indium (In) [I4/mmm], +1.5% equibiaxial strain in (100)
functional: rev-vdW-DF2
D(E) averaged from about 0.2 eV below to about 0.2 eV above EF: 0.448 states/eV per atom
mean Fermi velocity ⟨vF⟩: 14.76 10⁵ m/s
direction-averaged Drude plasma frequency: 9.932 eV
ρ0λ averaged over transport directions: 7.639 10⁻¹⁶ Ω m²
average in-plane stress (tensile positive): 0.900 GPa
expt.: unstrained In (I4/mmm): plasma energy = 10.9 eV (unrestricted Drude plus two-Lorentz fit)

CuYCl4 [I-4]
functional: r²SCAN
remark: without LO-TO splitting
top zone-centre optical mode: 301 cm-1

TiMg2 [P6/mmm]
functional: r²SCAN
mean atomic volume: 20.1 A^3/atom

Ti5Co [P4/mmm]
functional: r²SCAN
magnetic moment per atom: 0.04 μB/atom

BeCu2SnS4 [I-4]
functional: r²SCAN-L
E_f: -0.61 eV per atom

α-lead dioxide [Pbcn], ε_[100] = +0.5%, uniaxial
functional: GGA-PBEsol
remark: without LO-TO splitting
top zone-centre optical mode: 596 cm-1
expt.: unstrained PbO2 (P42/mnm): highest zone-centre phonon = 653 cm⁻¹ (Raman)

PoSe2 [C2/m]
functional: PET-MAD-S 1.6+D3(BJ) (machine-learned potential)
remark: without LO-TO splitting
top zone-centre optical mode: 166 cm-1

Rb2CsTcO4 [I-4]
functional: r²SCAN
average electron effective mass: 1.62 m₀

Y2RuCo3 [R-3m]
functional: HISS
magnetic moment per atom: 0.81 μB/atom

Nb4B2SnGe [P-6m2]
functional: HSE
theoretical band gap Eg: 0.00 eV

MgLa2TiO6 [R-3]
functional: HSE
theoretical band gap Eg: 5.00 eV

Sc3CuO [Pm-3m]
functional: GGA-PBEsol
mean atomic volume: 15.7 A^3/atom

Ca3FeCu2O6 [C2/m]
functional: HSE12s
magnetic moment per atom: 0.50 μB/atom

Sr2ScO3H [I4mm]
functional: r²SCAN+D3(BJ)
remark: doubtful: it includes the strain energy of another functional's geometry
E_f: -2.87 eV per atom

Zn4SnGeO8 [F-43m]
functional: rigid-ion Morse (force field)
incompressibility: 160 GPa

Ag2B2Te2SSe [C2]
functional: PET-OMat-S (machine-learned potential)
remark: doubtful: the cell and its end members may not have kept one structure
alloy formation enthalpy from the C2 parent compounds Ag2B2S3Se and Ag2B2Te3Se: 3.407 meV per atom

Fe3Cd [Cmmm]
functional: HSE
remark: doubtful: the cells may differ in a second way, such as a distortion that only some of them made, so their differences needn't come from the stated change
D(E) averaged from about 0.4 eV below to about 0.4 eV above EF: 0.367 states/eV per atom
DOS spin polarization near EF: -34.72 %

WMoRh6 [P-6m2]
functional: HSE
remark: doubtful: it includes the strain energy of another functional's geometry
E_f: -0.33 eV per atom

CaMoN2 [P6_3/mmc]
functional: HSE
theoretical min. direct gap: 1.734 eV
directionally averaged hole effective mass (harmonic mean): 0.255 m₀

Ni5SiAs [P4/mmm]
functional: BEEF-vdW
D(E) averaged from about 0.2 eV below to about 0.2 eV above EF: 0.604 states/eV per atom

gallium phosphide (GaP) [P4_2/mnm]
functional: r²SCAN
theoretical min. direct gap: 1.652 eV
expt.: GaP (zincblende, F-43m): smallest direct gap = 2.78 eV (300 K, at zone centre)

HfZrB4 [Pmmm]
functional: SevenNet-l3i5 (machine-learned potential)
E_f: -1.00 eV per atom

Zr8Pd [I4/mmm]
functional: GGA-PBEsol
incompressibility: 105 GPa

MgHg2ZnS4 [R3m]
functional: r²SCAN
mean atomic volume: 23.5 A^3/atom